Within GGA-PBE, CdSSe4 in Pmn21 is found to have a volume of 36 Å³ per atom. When CaTiO3 (Pnma) is measured, the band gap is 3.3 eV (powder, diffuse reflectance). tetragonal CaTiO<sub>3</sub> (calcium titanate) in P4mm was studied in GW (G0W0 from LDA), where its calculated band gap equals 4.1 eV.